NdTeO3Br (P4/nmm): theory against experiment

Volume: calculated: r2SCAN+rVV10 16.62 Å³/atom | experiment: 18.55 Å³/atom (293 K, diffraction)